{"compound": "Ba2AuBi", "space_group": "Fm-3m", "method": "HSE", "calculated smallest direct gap [eV]": 1.185}
{"compound": "LaIrSiO", "space_group": "P4/nmm", "method": "HSEsol", "remark": "doubtful", "calculated smallest direct gap [eV]": 0.813}
{"compound": "β-AuSe", "space_group": "C2/m", "system": "+1.5% uniaxial strain along [001], other dimensions held", "method": "HISS+SOC", "remark": "doubtful", "calculated smallest direct gap [eV]": 1.863}
{"compound": "rhombohedral PbCdS2", "space_group": "#166", "method": "HISS", "calculated smallest direct gap [eV]": 2.061}
{"compound": "tetragonal silver zinc phosphate", "space_group": "#82", "method": "HSE", "calculated smallest direct gap [eV]": 4.422}
{"compound": "ScAlN2", "space_group": "P-4m2", "system": "at 4 GPa", "method": "DFT-LDA", "calculated smallest direct gap [eV]": 2.796}
{"compound": "BaTiAs2O8", "space_group": "C2/m", "method": "evGW@r2SCAN", "calculated smallest direct gap [eV]": 6.519}
{"compound": "tetragonal ordered BeS0.5Se0.5", "space_group": "#122", "method": "DD-r2SCANH", "calculated smallest direct gap [eV]": 4.237}
{"compound": "orthorhombic Ga2AlBP4", "space_group": "#38", "system": "[010] axis strained uniaxially by -4.5%", "method": "DD-RSH-CAM", "calculated smallest direct gap [eV]": 1.455}
{"compound": "tetragonal Ga3P2Sb", "space_group": "#119", "system": "+2.4% (001) biaxial strain, out-of-plane dimension fixed", "experiment": "Ga3P2Sb (alloy, F-43m): band gap = 1.7 eV (film, spectroscopic ellipsometry)", "method": "r²SCAN", "calculated smallest direct gap [eV]": 0.661}
{"compound": "tetragonal scheelite bismuth vanadate", "system": "+2% [001] uniaxial strain, lateral dimensions fixed", "method": "evGW0@r2SCAN", "calculated smallest direct gap [eV]": 3.904}
{"compound": "rhombohedral As2S2Te", "space_group": "#160", "system": "in the unit cell of Sb2S2Te", "method": "HSE", "calculated smallest direct gap [eV]": 1.172}
{"compound": "Sr2ScNbO6", "space_group": "Fm-3m", "method": "DD-r2SCANH+SOC", "calculated smallest direct gap [eV]": 5.120}
{"compound": "orthorhombic Pb4SSe2Te", "space_group": "#65", "method": "HSE", "calculated smallest direct gap [eV]": 0.737}
{"compound": "SnInBiSe", "space_group": "P3m1", "method": "HSE06+D3(BJ)", "calculated smallest direct gap [eV]": 0.367}
{"compound": "rhombohedral K3RbBeSb2", "space_group": "#160", "method": "r2SCAN0", "calculated smallest direct gap [eV]": 2.492}